DFT results

- Al3GaO6 (space group R-3): GW (G₀W₀@PBE) calculated band gap 7.50 eV [measured: Al3GaO6 (alloy, R-3c): band gap 7.88 eV (film, XPS energy-loss onset)]
- BiSbTe3, sheet, +1.5% biaxial strain in its plane: HSE06@PBE calculated band gap 1.05 eV
- FeMgSrH6 (space group F-43m), at the lattice parameters of CaMgFeH6: DFT-HSE06 calculated band gap 4.06 eV
- wurtzite ZnSe, (10-10)-plane biaxial strain: -1.2%: HSE06@PBE calculated band gap 2.20 eV [measured: unstrained ZnSe (wurtzite, P63mc): band gap 2.83 eV (300 K, direct)]